| Crystal | Space group | expt. | Method | Atomic volume [Å^3/atom] |
|---|---|---|---|---|
| copper diselenite | P2₁/c, no. 14 | CuSe2O5 (C2/c): volume = 13.97 Å³/atom (292 K, diffraction) | r2SCAN meta-GGA | 14.0 |